Formula; Symmetry; System; measured; Method; Remark; Result
CaNiOS; Cmc21; -; -; DFT-LDA; -; density of states within about 0.4 eV of the Fermi energy 0.886 states/eV per atom
tetragonal TiIrRhAl6; P4mm, no. 99; -; -; HSE06 hybrid DFT; doubtful: it includes the strain energy of another functional's geometry; ΔEf -0.6 eV per atom
NaAlHfO4; I-4; -; -; TM; -; computed min. direct gap 4.086 eV
orthorhombic KBaRu2O6; Pmmm, no. 47; on the lattice of KBaTi2O6; -; HSE06 hybrid DFT; -; "density of states within about 0.2 eV of the Fermi energy 0.075 states/eV per atom; spin polarization near EF -99.72 %; largest atomic spin magnetic moment 1.646 Bohr magnetons"
rhombohedral Cs3TaSeTe3; R3m, no. 160; -; -; r2SCAN meta-GGA; -; hole eff. mass (directional harmonic avg.) 1.199 m₀
tetragonal Nb3P2; P4/mbm, no. 127; -; -; SOGGA; -; mean atomic volume 15 Å³ per atom
rhombohedral KNa2Hg3SbP; R3m, no. 160; on the lattice of KNa2Au3SbP; -; GGA-PBEsol; -; density of states within about 0.2 eV of the Fermi energy 0.609 states/eV per atom
orthorhombic RbHS; Cmcm, no. 63; at 6 GPa; -; GGA-PBEsol; -; mean atomic volume 19 Å³ per atom
V2MnFeRu4; I4/mmm; -; -; r2SCAN meta-GGA; -; "density of states within about 0.2 eV of the Fermi energy 0.651 states/eV per atom; spin polarization near EF 8.00 %; largest atomic spin magnetic moment 3.541 Bohr magnetons"
tetragonal LuZrGe; P4/nmm, no. 129; on the lattice of ScZrGe; -; r2SCAN meta-GGA; -; "density of states within about 0.2 eV of the Fermi energy 0.565 states/eV per atom; free-carrier plasma energy averaged over all directions 3.299 eV; ab-plane unscreened plasma frequency 3.677 eV; c-axis Drude plasma frequency 2.367 eV; ρ × λ (directional average) 18.78 10⁻¹⁶ Ω m²; ρλ perpendicular to the c-axis 15.57 10⁻¹⁶ Ω m²"
monoclinic Na2NiPd2; C2/m, no. 12; -; -; GGA-PBEsol; -; "a 6.584 Å; unit-cell parameter b 9.045 Å; unit-cell edge length c 4.068 Å; crystallographic density Dx 5.535 g/cm3; average distance from each atom to its closest neighbor 2.642 Å; average nearest-neighbor distance around Pd (CN = 4) 2.507 Å"
Ta3Ni; Pm-3n; on the lattice of Ta3Pd; -; TM; -; net magnetic moment μ 0.0 Bohr magnetons per atom
RuSn2; I4/mcm; +1.6% biaxial strain in the (100) plane, other dimensions held; -; r2SCAN-L; -; density of states within about 0.2 eV of the Fermi energy 0.643 states/eV per atom
trigonal PtSeTe; P-3m1, no. 164; -; -; HSE06+D3(BJ); -; computed band gap 0.0 eV
monoclinic HgBeZn2S2Se2; P2, no. 3; +4.5% shear strain between [001] and [010]; -; PET-MAD-S 1.6 (machine-learned potential); without LO-TO splitting; highest Γ-point phonon frequency 495 1/cm
trigonal Ba3OS2; P-3m1, no. 164; -; -; SevenNet-0 (machine-learned potential); without LO-TO splitting; highest Γ-point phonon frequency 273 1/cm
tetragonal ordered Mg0.4Zn0.6O; I-4m2, no. 119; -; Mg0.4Zn0.6O (alloy, wurtzite, P63mc): optical gap = 4.35 eV (film, 298 K, direct-gap plot, excitonic edge, barrier layer, optical transmittance); MVS; -; computed min. direct gap 2.143 eV
monoclinic BaBi2O4; C2/m, no. 12; -1.2% biaxial strain in the (100) plane; -; PET-OMAD-S+D3(BJ) (machine-learned potential); -; "strain energy per atom 1.504 meV per atom; mean in-plane normal stress in the tension-positive convention -1.187 GPa"
fergusonite LuNbO4; C2/c; +2.4% uniaxial strain along [100]; -; HSE06 hybrid DFT; -; computed band gap 5.4 eV
scheelite-type LaAsO4; -; -; -; GGA-PBEsol; -; "minimum optical phonon frequency ω_min at the Γ point (imaginary modes negative) 111.4 1/cm; mean clamped-ion dielectric constant 4.095; mean long-wavelength refractive index 2.023; ne − no -0.015"
MgIn2S4; P-42m; -; MgIn2S4 (Fd-3m): volume = 21.80 Å³/atom (diffraction); r2SCAN+D3(BJ); -; mean atomic volume 25 Å³ per atom
orthorhombic Y4AsBiSb2; Cmmm, no. 65; -; -; mBEEF; -; "density of states within about 0.4 eV of the Fermi energy 0.138 states/eV per atom; enthalpy of mixing ΔH_mix from the Cmmm end members Y4AsSb3 and Y4AsBi3 -6.131 meV per atom"
cubic BaSrIn2O6; Fm-3m, no. 225; -; -; r2SCAN meta-GGA; -; "density of states within about 0.4 eV of the Fermi energy 0.809 states/eV per atom; highest Γ-point phonon frequency of the simulation cell 684.8 1/cm"
tetragonal Pb2MgSnTe4; P4mm, no. 99; on the lattice of Pb2CdSnTe4; -; PET-OMat-S (machine-learned potential); -; minimum optical phonon frequency ω_min at the Γ point (imaginary modes negative) -63.75 1/cm